Calculated properties

According to WC, Pt2Mo-type Ni2V (space group Immm) (remark: without LO-TO splitting) has a highest-frequency Γ mode without LO–TO splitting of 273 cm⁻¹.

Measurements on unstrained SrCu2SiS4 (P31) find a smallest direct gap of 3.4 eV (powder, diffuse reflectance). According to HSE06, SrCu2SiS4 (space group I-42m) (+3.6% biaxial strain in the (001) plane) has a calculated minimum direct band gap of 2.325 eV, a ΔE vs. the undeformed cell of 12.09 meV atom⁻¹ and a mean in-plane normal stress in the tension-positive convention of 2.840 GPa.

At the HISS level, SnGe5N8 (space group F-43m) (-1.6% biaxial strain parallel to (001)) shows a calculated energy gap of 3.91 eV.

At the PET-MAD-S 1.6 (machine-learned potential) level, In2PSb (space group R3m) shows a volume per atom of 30.1 A^3/atom.